Simulation summary

[PBEsol] triclinic Hg2Zn4S3Se3 [P1], Mg_Zn center (site 2 of 4), 1 of 8 replaced: substitution energy = -1.2 eV
[r2SCAN+rVV10] tetragonal Ru2PtGa3 [P4/mmm], Mn_Ru center, 1 of 8 replaced: D(E) averaged from about 0.4 eV below to about 0.4 eV above EF = 0.325 states/eV per atom, near-EF spin polarization = -12.79 %, net spin magnetic moment per cell = 3.666 Bohr magnetons, max. atomic spin moment ms = 3.561 Bohr magnetons
[HSE06] trigonal strontium zinc oxide [P3121], N_O center, 1 of 18 replaced (remark: doubtful): theoretical largest spacing between adjacent energy levels near the Fermi level = 2.255 eV; vs experiment: SrZnO2 (Pnma): band gap = 3.95 eV (nanostructure, optical absorption edge)
[TASK] (001) monoclinic nickel(II) tungstate surface [P21/c], 10.0 Å thick layer: theoretical energy gap = 1.8 eV; vs experiment: bulk NiWO4 (wolframite, P2/c): band gap = 2.97 eV
[LDA] Sc4Ru3Si, (110)-oriented slab, slab thickness of about 9 Å, indexed in the ordered cell, Ru atoms nearest the surface replaced with Ir: theoretical energy gap = 0.0 eV
[PBEsol] trigonal Hf2Zr3MoN6 [P31m]: D(E) averaged from about 0.4 eV below to about 0.4 eV above EF = 0.368 states/eV per atom
[BLYP] (100) tetragonal Y2Zn2Al surface [P4/mbm], 13.8 Å thick layer: work function = 2.7 eV
[LDA] paolovite (Pd2Sn), Pb_Sn center, 1 of 8 replaced: D(E) averaged from about 0.4 eV below to about 0.4 eV above EF = 0.369 states/eV per atom